Pb5Sn2Se7 in Immm (Immm order with 43% unlike pairs) was studied in SOGGA11, where its volume equals 27.6 Å³ per atom.
Within DFT (LDA), W2RuCo5 in Amm2 (-1.5% uniaxial strain along [010]) is found to have a volume of 11.3 Å³ per atom.
Within DFT-HSE06, CoZrSi in #62 is found to have a volume of 14.5 Å³ per atom.
SnSc3 in #221 was studied in DFT-PBEsol, where its volume equals 21.9 Å³ per atom.
CuAl3W10Ti2 in #42 (+3% (001) biaxial strain) was studied in EAM (force field), where its volume equals 17.4 Å³ per atom.
Within DFT-PBEsol, CaRbSbI6 in #149 is found to have a volume of 46.9 Å³ per atom.
ordered RbTa0.25Nb0.75N2 in #81 was studied in DFT-PBEsol, where its volume equals 19.2 Å³ per atom.
SrPtSn in P213 was studied in DFT-PBEsol, where its volume equals 27.9 Å³ per atom. In experiments on SrPtSn (Pnma), the volume is 23.97 Å³/atom (diffraction).